Computed values

Zn3CdMg2O6 in Cm by MACE-MPA-0 (machine-learned potential) => mean atomic volume 13.0 Å^3/atom
NiTiSi2 in Pmn21 by DFT (PBE) => mean atomic volume 13.1 Å^3/atom
wurtzite InN in P63mc by SevenNet-0 (machine-learned potential) => mean atomic volume 16.1 Å^3/atom [observed: volume = 15.39 Å³/atom (diffraction)]
Ga4Te3Se in P3m1 by PBE+D3(BJ) => mean atomic volume 28.6 Å^3/atom
Heusler Ni2MnGe in Fm-3m by CHGNet 0.3.0 (machine-learned potential) => mean atomic volume 12.1 Å^3/atom
ZnSe in I-4m2 by r2SCAN meta-GGA => mean atomic volume 22.7 Å^3/atom [observed: ZnSe (F-43m): volume = 22.76 Å³/atom (diffraction)]
InBP2 in R3m by DFT (PBE) => mean atomic volume 18.5 Å^3/atom
K2NaAlP2 in Ibam by PET-OMat-S (machine-learned potential) => mean atomic volume 25.8 Å^3/atom
Ga2Al3As4Sb in R3m by DFT (PBEsol) => mean atomic volume 23.9 Å^3/atom
CuAu-ordered Ga2AsP in P-4m2 by MS2 => mean atomic volume 21.8 Å^3/atom
NbTaCS in Imm2 by DFT (PBEsol) => mean atomic volume 13.2 Å^3/atom
zinc-blende AlAs in F-43m by PBE+D3(BJ) => mean atomic volume 22.8 Å^3/atom [observed: volume = 22.67 Å³/atom (diffraction)]
CdSbS2Br in C2/m by PET-MAD-S 1.6 (machine-learned potential) => mean atomic volume 25.3 Å^3/atom [observed: volume = 24.56 Å³/atom (293 K, diffraction)]
ZrHfS4 in C2/m by rev-vdW-DF2 => mean atomic volume 22.2 Å^3/atom
GeC in P-6m2 by MACE-MPA-0+D3(BJ) (machine-learned potential) => mean atomic volume 12.4 Å^3/atom
TaAs in I41md by PET-OMAD-S (machine-learned potential) => mean atomic volume 17.1 Å^3/atom
HgCd4MgSeS5 in Cm by AM05 => mean atomic volume 25.5 Å^3/atom
Sr2HfTiO6 in Amm2 by DFT (PBEsol) => mean atomic volume 13.0 Å^3/atom
AuCo in P4/mmm by DFT (PBEsol) => mean atomic volume 13.8 Å^3/atom
BiK2SbO6 in R3 by MACE-MPA-0 (machine-learned potential) => mean atomic volume 16.9 Å^3/atom
Sn5Ge11 in Pm by r2SCAN+rVV10 => mean atomic volume 26.4 Å^3/atom
TiCrCuS4 in Imma by DFT (PBEsol) => mean atomic volume 16.8 Å^3/atom
Hg4Ca3Ba3 in Amm2 by DFT (PBEsol) => mean atomic volume 35.2 Å^3/atom
In3GaO6 in R3 by DFT (PBEsol) => mean atomic volume 11.9 Å^3/atom